RbTeF5 (Pnma): theory against experiment

### Volume
| source | value | notes |
|---|---|---|
| DFT (r2SCAN) | 17.75 Å³/atom | calculated |
| measured | 18.03 Å³/atom | diffraction |